Computed values

compound  symmetry  functional  result  experiment
VCrPd  P4/nmm  r2SCAN  V/N 13.9 Å3/atom  -
Ca2Ag3Al5  Ibam  r2SCAN  V/N 20.6 Å3/atom  -
TiNi7  P-6m2  r2SCAN  400–700 nm absorption cross section per volume of a sphere in water in the small-particle limit 11 μm²/μm³; 700–1350 nm absorption cross section per volume of a sphere in water in the small-particle limit 4.0 μm²/μm³  -
LaNi2SnN  Cmcm  r2SCAN  distance between the nearest nickel and nitrogen atoms 1.88 angstrom; distance between the nearest nickel and tin atoms 2.56 angstrom; distance between the nearest lanthanum and nitrogen atoms 2.62 angstrom  -
Pd5AgGa3  P63/mcm  r2SCAN  DOS at E_F 0.34 per eV per atom  -
Ta4NiP  P4/mcc  r2SCAN  stiffness coefficient c11 401 GPa; stiffness coefficient c12 168 GPa; stiffness coefficient c13 139 GPa; stiffness coefficient c33 420 GPa; stiffness coefficient c44 120 GPa; stiffness coefficient c66 124 GPa  -
MnRhAl2  P4/mmm  r2SCAN  imaginary part of the interband dielectric function at 3 eV 11; imaginary part of the interband dielectric function at 5 eV 7.3  -
Rb2Np3RuO12  P-1  r2SCAN+U  number of 4d electrons per ruthenium atom in filled states 5.7; occupied Ru 4d band center relative to the valence band maximum -3.90 eV; number of 2p electrons per oxygen atom in filled states 4.6; occupied O 2p band center relative to the valence band maximum -3.76 eV  -
Sr5(BO3)3F  Pnma  r2SCAN  V/N 13.9 Å3/atom  volume 13.86 Å³/atom (diffraction)
Sc2PdIn8  P4/mmm  r2SCAN  Bader volume averaged over Sc sites 13.3 Å3; Bader volume averaged over Pd sites 20.9 Å3; Bader volume averaged over In sites 24.8 Å3  -
CrWO4  P21/c  r2SCAN+U  stiffness coefficient c46 -47.3 GPa  -
Ta2Rh3Zn  P-3m1  r2SCAN  number of 5d electrons per tantalum atom in filled states 3.9; centre of gravity of the occupied Ta 5d states with respect to the Fermi energy -3.28 eV; number of 4d electrons per rhodium atom in filled states 8.3; centre of gravity of the occupied Rh 4d states with respect to the Fermi energy -3.48 eV; number of 3d electrons per zinc atom in filled states 10; centre of gravity of the occupied Zn 3d states with respect to the Fermi energy -7.53 eV  -